Relaxed structures from a DFT study of interstitial Ag in As2Te3 (C2/m)

They can include metastable forms and reference structures, such as a clean host or a free molecule. Learned potentials proposed many of the starting structures, and made any amorphous part.

A periodic cell (AgAs20Te30, charge +1), relaxed in r2SCAN+rVV10:
51
Lattice="-0.8559 0 9.9521 7.3066 -10.0542 0.0239 7.3066 10.0542 0.0239" pbc="T T T"
Te 5.488 -6.069 0.291
Te 5.49 -1.975 0.288
Te 12.649 -0.038 0.418
Te 5.348 2.048 0.398
Te 5.331 6.033 0.401
As 10.03 -4.026 1.373
As 3.016 -2.018 1.366
As 10.119 0.022 1.417
As 2.814 1.983 1.392
As 10.321 4.029 1.392
Te 7.298 -4.02 2.542
Te 7.35 -8.106 2.678
Te 7.356 0.061 2.685
Te 7.61 7.98 2.74
Te 7.613 4.08 2.75
Te 3.851 -4.021 3.347
Ag 5.519 6.029 3.335
Te 3.633 0.052 3.409
Te 10.945 1.955 3.43
Te 3.412 3.981 3.431
Te 10.718 -1.98 3.456
As 8.192 -6.016 4.118
As 8.195 -2.033 4.126
As 1.139 0.002 4.194
As 8.456 2.002 4.226
As 8.736 6.032 4.279
As 5.269 -6.053 5.72
As 5.277 -1.989 5.727
As 12.596 -0.041 5.794
As 5.303 2.051 5.78
As 5.307 6.031 5.977
Te 10.075 -4.022 6.606
Te 2.806 -1.996 6.592
Te 10.106 -0.023 6.607
Te 2.812 2.032 6.584
Te 10.105 4.006 6.611
Te 6.285 -8.076 7.217
Te 6.303 -4.025 7.17
Te 6.294 0.029 7.229
Te 6.316 3.993 7.366
Te 6.313 8.074 7.359
As 3.632 -4.023 8.493
As 3.609 0.059 8.533
As 10.832 -1.992 8.588
As 10.909 1.951 8.557
As 3.526 4 8.565
Te 8.31 -6.046 9.58
Te 8.312 -2.006 9.581
Te 1.089 -0.04 9.592
Te 8.39 2.048 9.621
Te 8.444 6.031 9.64

A periodic cell (AgAs20Te30, charge -1), relaxed in r2SCAN+rVV10:
51
Lattice="-0.8559 0 9.9521 7.3066 -10.0542 0.0239 7.3066 10.0542 0.0239" pbc="T T T"
Te 5.584 -2.008 0.219
Te 5.442 -6.087 0.382
Te 5.441 2.075 0.381
Te 12.589 -0.011 0.58
Te 5.281 6.05 0.555
As 3.093 -2.009 1.208
As 9.999 -4.032 1.424
As 10 0.015 1.424
As 2.966 2.072 1.464
As 10.273 3.966 1.485
Te 7.653 8.039 2.457
Te 7.176 -4.12 2.574
Te 7.172 0.097 2.571
Te 7.408 -8.116 2.712
Te 7.409 4.098 2.712
Te 3.736 -4.078 3.384
Te 3.735 0.053 3.383
Te 10.432 -2.01 3.492
Te 10.784 1.925 3.473
Te 3.477 4.11 3.453
As 8.256 -6.038 4.148
As 7.909 -2.006 4.076
As 1.234 -0.059 4.086
As 8.254 2.021 4.144
As 8.542 6.093 4.112
Ag 5.73 8.057 4.271
As 5.337 -6.093 5.734
As 5.281 -2.012 5.701
As 5.333 2.067 5.729
As 12.834 -0.178 6.185
As 5.532 6.214 6.158
Te 10.292 -3.955 6.638
Te 2.816 -2.006 6.62
Te 10.29 -0.06 6.642
Te 2.844 2.083 6.607
Te 10.156 3.948 6.637
Te 6.351 -4.017 7.093
Te 6.351 -0.004 7.093
Te 6.424 -7.87 7.319
Te 6.413 3.85 7.315
Te 6.475 8.047 7.834
As 3.692 -4.08 8.49
As 3.696 0.066 8.496
As 3.607 4.08 8.547
As 10.922 1.954 8.578
As 10.899 -2.01 8.781
Te 8.35 -6.04 9.593
Te 8.308 -2.013 9.589
Te 1.185 0.05 9.611
Te 8.36 2.018 9.591
Te 8.493 5.988 9.631

A periodic cell (AgAs20Te30, charge +2, atomic moments summing to 0.7 μB), relaxed in r2SCAN+rVV10 with forces of up to 0.11 eV/Å left:
51
Lattice="-0.8559 0 9.9521 7.3066 -10.0542 0.0239 7.3066 10.0542 0.0239" pbc="T T T"
Te 5.384 6.14 0.343
Te 5.392 -6.043 0.406
Te 5.529 -2.047 0.352
Te 12.629 0.033 0.422
Te 5.396 2.06 0.351
As 10.057 0.09 1.312
As 2.833 1.909 1.305
As 10.165 -3.88 1.361
As 10.152 4.006 1.407
As 3.111 -2.096 1.465
Te 7.315 0.03 2.646
Te 7.425 -4.08 2.746
Te 7.426 4.098 2.712
Te 7.654 8.089 2.75
Te 7.554 -8.044 2.851
Te 10.727 -1.879 3.331
Te 3.747 -4.087 3.388
Te 3.816 0.026 3.424
Te 10.818 2.003 3.402
Te 3.757 3.998 3.43
As 8.256 -1.975 4.195
As 8.316 2.019 4.164
As 8.569 6.03 4.234
As 8.514 -5.994 4.279
As 1.351 0.025 4.296
Ag 5.781 7.675 4.675
As 4.757 5.465 5.418
As 5.257 -2.013 5.748
As 5.225 1.878 5.74
As 5.421 -6 5.829
As 12.783 0.2 5.925
Te 10.231 0.091 6.567
Te 10.204 4.046 6.594
Te 9.856 -4.022 6.676
Te 2.786 -2.003 6.661
Te 2.756 1.982 6.68
Te 6.201 3.99 7.08
Te 6.293 -3.967 7.301
Te 6.29 -0.048 7.26
Te 6.343 8.202 7.349
Te 6.389 -7.878 7.464
As 10.991 -1.944 8.494
As 3.609 -4.062 8.567
As 3.646 -0.039 8.563
As 10.927 2.041 8.581
As 3.58 3.997 8.602
Te 8.351 2.123 9.508
Te 8.364 -1.993 9.55
Te 8.363 -6.052 9.672
Te 1.118 -0.06 9.655
Te 8.397 6.087 9.65

A periodic cell (AgAs20Te30, charge +3), relaxed in r2SCAN+rVV10:
51
Lattice="-0.8559 0 9.9521 7.3066 -10.0542 0.0239 7.3066 10.0542 0.0239" pbc="T T T"
Te 12.726 -0.012 0.276
Te 5.518 5.855 0.307
Te 5.357 -5.936 0.404
Te 5.311 -1.969 0.374
Te 5.365 1.741 0.694
As 10.217 0.105 1.333
As 10.242 -4.051 1.362
As 2.679 -1.994 1.482
As 10.113 4.187 1.476
As 2.745 1.844 1.55
Te 7.329 7.992 2.558
Te 7.325 -8.013 2.673
Te 7.371 3.933 2.671
Te 7.601 -3.952 2.754
Te 7.62 -0.144 2.851
Te 11.259 -2.077 3.388
Te 11.06 1.998 3.37
Te 3.458 -3.999 3.482
Te 3.388 -0.028 3.548
Te 3.553 3.811 3.548
As 8.524 1.969 4.177
As 8.187 6.027 4.162
As 8.319 -6.09 4.278
As 0.881 0.127 4.305
As 8.753 -2.154 4.382
As 5.035 6.373 5.348
As 12.304 0.045 5.448
As 5.165 -5.858 5.573
As 6.175 1.941 5.69
As 5.451 -1.973 5.832
Ag 3.948 3.409 6.334
Te 9.992 -4.052 6.517
Te 2.909 -1.998 6.573
Te 9.927 -0.009 6.624
Te 1.481 1.87 6.619
Te 10.008 4.057 6.629
Te 6.193 8.145 6.902
Te 6.024 -7.979 7.053
Te 6.689 4.009 7.115
Te 6.301 -4.059 7.229
Te 6.448 -0.057 7.421
As 10.91 -1.84 8.405
As 3.579 -3.973 8.551
As 3.502 -0.151 8.628
As 10.798 2.238 8.666
As 3.753 3.73 9.029
Te 8.483 -6.139 9.615
Te 8.466 -2.07 9.647
Te 0.989 -0.106 9.607
Te 8.352 6.052 9.616
Te 8.327 2.037 9.671

A periodic cell (AgAs20Te30, charge +1), relaxed in r2SCAN+rVV10:
51
Lattice="-0.8559 0 9.9521 7.3066 -10.0542 0.0239 7.3066 10.0542 0.0239" pbc="T T T"
Ag 7.316 -4.021 0.046
Te 5.291 -6.068 0.409
Te 5.293 -1.975 0.406
Te 12.721 0.033 0.392
Te 5.414 1.98 0.367
Te 5.469 6.03 0.374
As 2.766 -2.011 1.437
As 10.199 0.01 1.433
As 2.893 1.999 1.407
As 10.324 -4.022 1.476
As 10.07 4.02 1.462
Te 7.465 -8.005 2.715
Te 7.467 -0.038 2.716
Te 7.395 4.007 2.744
Te 7.394 8.062 2.744
Te 7.442 -4.022 2.952
Te 3.558 -4.024 3.383
Te 10.995 -2.004 3.413
Te 3.582 -0.02 3.401
Te 10.884 2.029 3.429
Te 3.689 4.012 3.389
As 1.093 0.027 4.194
As 8.395 1.983 4.22
As 8.393 6.034 4.226
As 8.531 -6.085 4.277
As 8.53 -1.962 4.277
As 5.232 -6.082 5.729
As 5.234 -1.963 5.727
As 12.671 0.031 5.806
As 5.364 1.984 5.78
As 5.362 6.035 5.769
Te 10.199 -4.021 6.62
Te 2.769 -2.006 6.585
Te 10.182 -0.02 6.595
Te 2.874 2.03 6.567
Te 10.073 4.014 6.612
Te 6.3 -4.023 7.075
Te 6.294 -8.005 7.292
Te 6.295 -0.037 7.288
Te 6.358 4.008 7.255
Te 6.359 8.059 7.259
As 3.44 -4.024 8.526
As 3.684 4.015 8.531
As 10.991 -2.005 8.563
As 3.561 0.01 8.566
As 10.863 2 8.595
Te 8.466 -6.071 9.59
Te 8.466 -1.974 9.59
Te 1.038 0.031 9.609
Te 8.342 1.981 9.631
Te 8.288 6.03 9.62

A periodic cell (AgAs20Te30, charge +3), relaxed in r2SCAN+rVV10:
51
Lattice="-0.8559 0 9.9521 7.3066 -10.0542 0.0239 7.3066 10.0542 0.0239" pbc="T T T"
Te 5.364 -6.013 0.267
Te 5.364 6.088 0.335
Te 12.683 0.026 0.404
Te 5.425 -2.181 0.56
Te 5.377 2.1 0.563
As 10.078 3.938 1.287
As 10.156 -4.046 1.4
As 10.154 0.136 1.45
As 2.75 2.058 1.451
As 2.847 -2.074 1.605
Te 7.464 -3.989 2.763
Te 7.458 0.019 2.755
Te 7.526 -8.004 2.875
Te 7.549 4.087 2.864
Te 7.596 7.998 2.957
Te 3.688 4.212 3.202
Te 11.023 -1.991 3.328
Te 10.954 1.979 3.341
Te 3.777 -4.109 3.439
Te 3.704 0.04 3.362
As 8.557 -1.988 4.182
As 8.537 -6.007 4.294
As 8.462 2.015 4.251
As 1.304 0.001 4.386
As 8.612 6.052 4.52
As 4.929 -2.453 5.315
As 5.03 2.49 5.436
As 5.126 -6.254 5.684
As 12.876 -0.006 5.814
As 5.274 6.191 5.784
Te 10.341 0.006 6.428
Te 2.601 2.253 6.393
Te 2.604 -2.024 6.494
Te 10.084 -3.954 6.628
Te 9.947 3.934 6.649
Te 6.131 -4.154 6.933
Ag 4.58 0.386 6.891
Te 7.045 -0.777 7.026
Te 6.181 4.096 7.161
Te 6.305 -8.007 7.326
Te 6.302 8.053 7.414
As 3.441 -4.155 8.436
As 10.833 -1.843 8.525
As 10.942 1.961 8.608
As 3.517 4.203 8.553
As 3.732 -0.044 9.24
Te 8.09 -1.716 9.412
Te 8.294 -5.983 9.609
Te 8.338 2.011 9.607
Te 1.117 -0.03 9.716
Te 8.305 6.013 9.656

A periodic cell (AgAs20Te30, charge +3), relaxed in r2SCAN+rVV10 with forces of up to 0.14 eV/Å left:
51
Lattice="-0.8559 0 9.9521 7.3066 -10.0542 0.0239 7.3066 10.0542 0.0239" pbc="T T T"
Te 5.393 -5.949 0.268
Te 12.725 -0.049 0.418
Te 5.364 2.103 0.398
Te 5.474 6.023 0.419
Te 5.631 -1.363 1.075
As 2.763 2.102 1.33
As 10.201 4.105 1.315
As 10.249 -4.076 1.501
As 10.19 -0.149 1.516
As 2.926 -1.826 1.65
Te 7.334 -7.959 2.539
Te 7.52 8.068 2.593
Te 7.514 -4.061 2.775
Te 7.479 -0.197 2.942
Te 7.58 4.067 2.891
Te 3.692 -3.898 3.373
Te 11.045 -2.035 3.418
Te 11.215 2.096 3.441
Te 3.362 0.101 3.526
Te 3.586 3.949 3.481
As 0.814 0.089 4.125
As 8.375 -6.112 4.22
As 8.537 6.126 4.281
As 8.611 -2.21 4.379
As 8.817 2.315 4.424
As 5.055 -6.243 5.487
As 5.114 -1.94 5.566
As 12.466 0.009 5.749
As 5.491 2.048 5.819
As 5.45 5.991 5.81
Te 9.834 3.956 6.473
Te 10.23 -4.045 6.558
Te 2.694 -1.931 6.629
Te 2.952 2.009 6.629
Te 10.027 -0.023 6.732
Te 6.315 -4.008 6.759
Te 6.213 -7.998 7.093
Te 6.314 -0.066 7.177
Te 6.291 8.079 7.251
Te 6.424 4.035 7.406
As 3.376 -4.097 8.312
As 11.003 -2.091 8.523
As 3.541 0.212 8.548
As 3.711 4.072 8.648
As 10.897 1.845 8.713
Ag 5.801 -3.209 9.314
Te 8.408 -5.925 9.58
Te 1.035 0.108 9.565
Te 8.4 6.119 9.637
Te 8.468 -2.077 9.692
Te 8.396 1.977 9.725

A periodic cell (AgAs40Te60, charge +3), relaxed in r2SCAN+rVV10:
101
Lattice="-14.6132 0 -0.0479 -6.4507 10.0542 -9.9761 -6.4507 -10.0542 -9.9761" pbc="T T T"
Te -14.752 -0.041 -19.68
As -17.283 0.013 -18.543
Te -12.72 -2.097 -17.288
Te -12.747 2.002 -17.256
Te -19.866 -0.025 -17.079
Te -16.339 -2.036 -16.57
Te -23.852 0.06 -16.636
Te -16.303 1.99 -16.625
As -11.677 -3.995 -15.682
As -11.719 0.04 -15.674
As -11.757 4.018 -15.735
As -18.792 1.997 -15.607
As -18.764 -1.983 -15.514
As -15.031 -0.127 -14.466
As -15.111 4.126 -14.5
As -15.046 -4.087 -14.369
As -21.466 1.958 -14.394
As -22.345 -1.978 -14.333
Ag -8.95 3.542 -13.744
Te -17.429 -0.035 -13.36
Te -11.168 1.802 -13.35
Te -10.289 6.075 -13.436
Te -10.221 -6.015 -13.297
Te -17.483 -4.04 -13.34
Te -10.217 -2.006 -13.338
Te -17.51 3.993 -13.337
Te -21.304 -3.988 -12.858
Te -13.951 -2.074 -12.893
Te -13.97 2.029 -12.872
Te -13.973 6.023 -12.894
Te -13.994 -6.102 -12.847
Te -20.924 3.911 -12.791
Te -21.258 -0.072 -12.744
As -9.307 -8.029 -11.385
As -16.57 -6.066 -11.42
As -9.342 -4.039 -11.404
As -16.511 -2.017 -11.393
As -16.584 6.073 -11.377
As -9.3 8.048 -11.413
As -9.475 -0.084 -11.343
As -16.595 2.055 -11.312
As -9.31 3.904 -11.017
Te -19.149 -5.992 -10.387
Te -19.086 -1.992 -10.359
Te -19.105 1.988 -10.364
Te -19.125 6.048 -10.361
Te -11.823 -8.049 -10.253
Te -11.855 -4.068 -10.285
Te -11.83 8.038 -10.277
Te -11.921 -0.085 -10.201
Te -11.859 4.002 -10.201
Te -8.315 -5.996 -9.663
Te -15.623 -4.083 -9.664
Te -8.399 -1.944 -9.7
Te -8.32 5.967 -9.673
Te -15.65 8.049 -9.651
Te -15.67 -8.08 -9.645
Te -15.598 -0.01 -9.641
Te -15.613 4.058 -9.63
Te -8.362 1.911 -9.495
As -18.235 -8.077 -8.665
As -18.198 -4.045 -8.689
As -10.951 -2.048 -8.554
As -18.173 0.093 -8.648
As -18.155 4.162 -8.563
As -18.226 8.126 -8.588
As -10.834 -6.051 -8.541
As -10.941 6.043 -8.52
As -10.921 1.937 -8.373
Te -6.216 -3.942 -7.227
Te -6.184 3.982 -7.172
Te -13.443 -6.058 -7.108
Te -13.469 -2.068 -7.073
Te -6.133 -0.001 -7.103
Te -13.407 6.034 -7.065
Te -13.471 1.988 -7.017
Te -17.404 -6.103 -6.678
Te -17.345 6.067 -6.684
Te -9.926 -4.053 -6.57
Te -17.23 -1.953 -6.599
Te -9.993 -0.048 -6.597
Te -17.261 2.044 -6.644
Te -9.96 3.982 -6.589
As -12.381 -4.078 -5.563
As -5.115 -2.044 -5.597
As -5.092 2.026 -5.602
As -12.414 -0.043 -5.523
As -12.353 4.025 -5.491
As -16.129 -3.631 -4.737
As -15.996 0.157 -4.44
As -8.63 1.969 -4.384
As -15.94 4.077 -4.401
As -8.576 -2.007 -4.346
Te -11.074 1.984 -3.365
Te -11.038 -2.038 -3.345
Te -3.797 0.035 -3.306
Te -14.914 -1.935 -3.051
Te -14.873 2.088 -2.896
Te -7.54 -0.007 -2.835
As -10.138 -0.029 -1.421
Te -12.72 -0.021 -0.427

A periodic cell (AgAs40Te60, charge +3), relaxed in r2SCAN+rVV10:
101
Lattice="-14.6132 0 -0.0479 -6.4507 10.0542 -9.9761 -6.4507 -10.0542 -9.9761" pbc="T T T"
Te -14.845 0 -19.634
As -17.393 -0.001 -18.567
Te -12.684 -1.988 -17.142
Te -19.989 -0.001 -17.095
Te -12.663 2.028 -17.131
Te -16.464 -2.01 -16.622
Te -23.772 -0.009 -16.644
Te -16.489 2.02 -16.634
As -11.633 -4.001 -15.63
As -18.901 -1.999 -15.598
As -11.621 0.02 -15.623
As -18.914 2.012 -15.583
As -11.574 4.007 -15.598
As -15.082 -4.047 -14.374
As -22.468 -1.985 -14.403
As -15.059 -0.004 -14.367
As -22.396 2.008 -14.364
As -15.086 4.011 -14.369
Te -17.531 4.028 -13.362
Te -10.279 -6.027 -13.322
Te -17.502 -4.017 -13.317
Te -10.273 -2.003 -13.317
Te -17.495 0.001 -13.349
Te -10.249 2.031 -13.348
Te -10.235 6.033 -13.335
Te -21.336 -4.044 -12.972
Te -13.992 -6.07 -12.877
Te -13.985 -2.027 -12.871
Te -21.358 -0.009 -12.874
Te -14.002 2.016 -12.858
Te -21.328 4.011 -12.851
Te -14.014 6.021 -12.866
As -9.392 -8.09 -11.402
As -16.552 -6.057 -11.414
As -9.459 -4.038 -11.412
As -16.556 -2.02 -11.426
As -9.379 0.031 -11.397
As -16.613 2.022 -11.406
As -9.339 4.039 -11.374
As -16.615 6.03 -11.411
As -9.345 8.028 -11.374
Te -19.128 -6.108 -10.397
Te -19.121 -1.941 -10.399
Te -19.168 2.019 -10.371
Te -19.174 6.038 -10.372
Te -11.929 -8.077 -10.327
Te -11.94 -4.019 -10.333
Te -11.92 0.032 -10.332
Te -11.893 4.049 -10.334
Te -11.895 8.035 -10.324
Ag -21.084 -4.029 -10.089
Te -15.636 -8.074 -9.659
Te -15.623 -4.014 -9.661
Te -15.644 0.033 -9.662
Te -8.395 2.025 -9.654
Te -15.667 4.04 -9.667
Te -15.667 8.034 -9.665
Te -8.453 -6.096 -9.642
Te -8.444 -1.932 -9.633
Te -8.378 6.04 -9.646
As -18.228 4.051 -8.65
As -18.194 -8.074 -8.613
As -11.01 -6.039 -8.57
As -18.124 -4.017 -8.601
As -11.003 -1.991 -8.576
As -18.185 0.044 -8.62
As -10.945 2.046 -8.612
As -10.931 6.051 -8.588
As -18.225 8.047 -8.638
Te -6.221 0.029 -7.183
Te -6.242 4.047 -7.176
Te -13.563 -6.021 -7.094
Te -6.238 -3.998 -7.09
Te -13.563 -1.974 -7.12
Te -13.551 2.054 -7.133
Te -13.535 6.058 -7.137
Te -17.311 -6.032 -6.699
Te -10.05 -4.022 -6.681
Te -17.32 -2.017 -6.697
Te -10.05 -0.002 -6.657
Te -17.333 2.023 -6.659
Te -17.34 6.036 -6.677
Te -10.019 4.021 -6.642
As -5.187 2.045 -5.659
As -12.466 -3.99 -5.611
As -5.138 -1.94 -5.639
As -12.48 0.041 -5.624
As -12.46 4.049 -5.633
As -15.94 -4.037 -4.382
As -8.654 -2.033 -4.399
As -15.969 -0.025 -4.395
As -8.634 1.972 -4.405
As -16.027 3.957 -4.438
Te -11.093 -2.007 -3.377
Te -3.817 -0.017 -3.37
Te -11.059 2.021 -3.363
Te -14.887 -2.024 -2.88
Te -7.563 -0.04 -2.893
Te -14.925 1.987 -2.902
As -10.163 -0.019 -1.422
Te -12.719 -0.006 -0.388

A periodic cell (AgAs20Te30, charge +2, atomic moments summing to 0.7 μB), relaxed in r2SCAN+rVV10:
51
Lattice="-0.8559 0 9.9521 7.3066 -10.0542 0.0239 7.3066 10.0542 0.0239" pbc="T T T"
Te 5.388 -1.987 0.305
Te 5.353 2.081 0.325
Te 5.367 -6.032 0.439
Te 5.363 6.006 0.355
Te 12.7 -0.076 0.524
As 10.157 -3.961 1.445
As 2.873 -1.95 1.356
As 10.118 -0.016 1.449
As 2.82 2.075 1.413
As 10.051 3.97 1.524
Te 7.357 -0.164 2.532
Te 7.385 3.882 2.64
Te 7.474 -4.063 2.719
Te 7.485 -7.969 2.751
Te 7.566 8.112 2.918
Te 3.924 -4.004 3.316
Te 3.715 0.045 3.295
Te 3.679 4.035 3.325
Te 10.869 -2.02 3.435
Te 10.79 1.936 3.467
As 8.231 1.832 4.093
As 8.345 -2.023 4.182
As 1.25 0.161 4.241
As 8.517 -6.014 4.272
As 9.018 6.631 4.558
Ag 7.918 4.482 5.309
As 5.216 -2.041 5.708
As 5.088 2.002 5.681
As 5.443 -6.061 5.785
As 5.181 6.053 5.776
As 12.725 0.003 5.855
Te 2.671 -1.966 6.546
Te 10 -3.94 6.633
Te 10.226 0.019 6.63
Te 2.624 2.011 6.557
Te 10.28 3.897 6.686
Te 6.196 0.006 7.134
Te 6.3 -3.965 7.229
Te 6.407 -8.055 7.341
Te 6.097 3.987 7.257
Te 6.321 7.991 7.29
As 3.348 4.135 8.522
As 3.559 -4.157 8.619
As 10.904 -1.967 8.628
As 3.632 0.121 8.665
As 10.989 1.935 8.713
Te 8.355 -1.996 9.597
Te 1.063 -0.023 9.619
Te 8.416 1.982 9.614
Te 8.237 -5.98 9.658
Te 8.352 5.95 9.656

A periodic cell (AgAs20Te30, charge +2, atomic moments summing to 0.6 μB), relaxed in r2SCAN+rVV10 with forces of up to 0.17 eV/Å left:
51
Lattice="-0.8559 0 9.9521 7.3066 -10.0542 0.0239 7.3066 10.0542 0.0239" pbc="T T T"
Te 5.473 -1.891 0.35
Te 5.345 2.089 0.381
Te 5.301 6.028 0.38
Te 5.456 -5.989 0.461
Te 12.602 -0.06 0.516
As 2.938 -1.925 1.344
As 10.091 -4.138 1.413
As 2.79 1.911 1.375
As 10.229 3.961 1.458
As 9.977 -0.031 1.645
Te 7.422 -8.151 2.697
Te 7.371 0.338 2.773
Te 7.541 8.009 2.816
Te 7.459 -4.145 2.91
Te 7.56 4.274 2.861
Te 3.619 3.988 3.293
Te 11.079 -1.999 3.387
Te 3.639 0.082 3.36
Te 3.886 -3.974 3.511
Te 10.941 2.061 3.518
As 8.472 -6.243 4.245
As 1.163 0 4.234
As 8.423 2.217 4.31
As 8.616 6.163 4.38
As 8.857 -2.612 4.556
Ag 7.163 -0.851 5.291
As 4.99 -2.474 5.457
As 5.103 6.164 5.694
As 5.247 -6.225 5.816
As 12.533 0.008 5.841
As 5.246 2.185 5.783
Te 9.865 -4.012 6.559
Te 2.735 2.049 6.571
Te 2.735 -1.986 6.664
Te 10.056 0.105 6.725
Te 10.106 4.023 6.763
Te 6.278 -4.116 7.105
Te 6.154 4.243 7.192
Te 6.177 8.023 7.247
Te 6.277 -8.131 7.381
Te 6.301 0.432 7.472
As 3.658 -0.05 8.461
As 3.639 -4.091 8.62
As 3.533 3.944 8.639
As 10.753 -1.904 8.741
As 10.911 1.944 8.734
Te 8.286 -6.009 9.604
Te 1.06 -0.088 9.578
Te 8.225 -1.897 9.739
Te 8.431 6.031 9.663
Te 8.364 2.119 9.752

A periodic cell (AgAs20Te30, charge +1), relaxed in r2SCAN+rVV10:
51
Lattice="-0.8559 0 9.9521 7.3066 -10.0542 0.0239 7.3066 10.0542 0.0239" pbc="T T T"
Te 5.468 -6.067 0.273
Te 5.471 -1.98 0.282
Te 12.651 -0.035 0.429
Te 5.349 2.046 0.419
Te 5.325 6.034 0.45
As 10.004 -4.026 1.345
As 3.003 -1.994 1.378
As 10.132 -0.005 1.445
As 2.824 2.011 1.422
As 10.306 4.011 1.392
Te 7.213 -4.026 2.399
Te 7.3 -8.126 2.611
Te 7.306 0.078 2.62
Te 7.595 4.074 2.777
Te 7.594 7.987 2.775
Te 3.836 -4.022 3.365
Te 3.604 0.066 3.409
Te 10.921 1.94 3.423
Ag 5.476 6.026 3.358
Te 10.63 -2.012 3.501
Te 3.323 4.013 3.485
As 8.067 -6 4.041
As 8.07 -2.053 4.043
As 1.103 0.018 4.194
As 8.424 1.988 4.22
As 8.728 6.027 4.314
As 5.24 -6.044 5.689
As 5.252 -1.993 5.701
As 12.702 -0.05 5.831
As 5.417 2.059 5.826
As 5.439 6.03 6.03
Te 10.207 -4.026 6.588
Te 2.782 -1.972 6.579
Te 10.198 -0.056 6.605
Te 2.909 2.06 6.586
Te 10.08 3.988 6.598
Te 6.276 -4.023 7.127
Te 6.308 -8.043 7.218
Te 6.321 -0.005 7.24
Te 6.399 8.082 7.448
Te 6.414 3.987 7.457
As 3.618 -4.017 8.503
As 3.6 0.084 8.515
As 10.897 1.926 8.527
As 10.877 -2.007 8.592
As 3.577 4.014 8.573
Te 8.352 -6.046 9.547
Te 8.347 -2.007 9.549
Te 1.093 -0.012 9.591
Te 8.393 2.024 9.617
Te 8.433 6.036 9.665

A periodic cell (AgAs20Te30, charge +1), relaxed in r2SCAN+rVV10 with forces of up to 0.12 eV/Å left:
51
Lattice="-0.8559 0 9.9521 7.3066 -10.0542 0.0239 7.3066 10.0542 0.0239" pbc="T T T"
Te 5.532 -2.053 0.333
Te 5.394 2.043 0.338
Te 5.375 -6.034 0.397
Te 12.635 0.047 0.447
Te 5.387 6.113 0.356
As 10.075 0.093 1.332
As 2.852 1.901 1.301
As 10.164 -3.871 1.369
As 3.113 -2.086 1.447
As 10.153 4.012 1.413
Te 7.307 0.032 2.646
Te 7.421 -4.069 2.746
Te 7.426 4.109 2.725
Te 7.659 8.101 2.722
Te 7.556 -8.024 2.839
Te 3.756 -4.069 3.383
Te 10.714 -1.877 3.359
Te 3.809 0.024 3.403
Te 10.808 2.014 3.409
Te 3.751 4.018 3.438
As 8.232 -1.971 4.205
As 8.316 2.022 4.169
As 8.582 6.054 4.228
As 8.517 -5.999 4.279
As 1.351 0.025 4.272
Ag 5.799 7.671 4.643
As 4.785 5.469 5.427
As 5.248 -2.027 5.748
As 5.232 1.896 5.748
As 5.405 -6.018 5.842
As 12.777 0.177 5.944
Te 2.768 -2.003 6.634
Te 10.233 0.066 6.572
Te 10.192 4.038 6.594
Te 9.895 -4.013 6.689
Te 2.764 1.982 6.66
Te 6.211 3.977 7.114
Te 6.282 -3.98 7.309
Te 6.287 -0.056 7.253
Te 6.353 8.168 7.339
Te 6.384 -7.894 7.479
As 11.004 -1.954 8.505
As 3.638 -0.034 8.544
As 3.592 -4.068 8.552
As 10.921 2.03 8.594
As 3.569 4.008 8.599
Te 8.35 2.119 9.523
Te 8.375 -1.978 9.558
Te 1.118 -0.047 9.646
Te 8.386 6.083 9.644
Te 8.359 -6.039 9.669

A periodic cell (AgAs20Te30, charge +3), relaxed in r2SCAN+rVV10:
51
Lattice="-0.8559 0 9.9521 7.3066 -10.0542 0.0239 7.3066 10.0542 0.0239" pbc="T T T"
Te 5.38 6.168 0.329
Te 5.407 -6.056 0.417
Te 5.523 -2.042 0.365
Te 12.625 0.031 0.392
Te 5.393 2.077 0.357
As 10.044 0.091 1.298
As 2.813 1.912 1.315
As 10.171 -3.88 1.356
As 10.148 3.991 1.391
As 3.105 -2.119 1.481
Te 7.319 0.026 2.631
Te 7.425 4.09 2.685
Te 7.432 -4.089 2.755
Te 7.644 8.079 2.786
Te 7.57 -8.065 2.884
Te 10.743 -1.882 3.306
Te 3.739 -4.112 3.388
Te 3.835 0.016 3.448
Te 10.809 1.996 3.393
Te 3.782 3.995 3.406
As 8.275 -1.969 4.183
As 8.3 2.019 4.153
As 8.554 6.003 4.237
As 8.537 -5.976 4.286
As 1.366 0.021 4.334
Ag 5.764 7.677 4.722
As 4.723 5.463 5.42
As 5.265 -1.999 5.745
As 5.207 1.861 5.728
As 5.441 -5.983 5.818
As 12.797 0.225 5.91
Te 10.233 0.12 6.551
Te 10.218 4.058 6.593
Te 9.802 -4.025 6.659
Te 2.8 -2.011 6.681
Te 2.744 1.981 6.694
Te 6.189 4.005 7.047
Te 6.306 -3.955 7.293
Te 6.287 -0.037 7.265
Te 6.341 8.246 7.374
Te 6.4 -7.858 7.456
As 10.975 -1.923 8.484
As 3.621 -4.067 8.576
As 3.644 -0.05 8.58
As 10.928 2.05 8.565
As 3.585 3.979 8.607
Te 8.366 -2.001 9.542
Te 8.352 2.115 9.492
Te 8.368 -6.07 9.686
Te 1.108 -0.078 9.666
Te 8.406 6.083 9.654
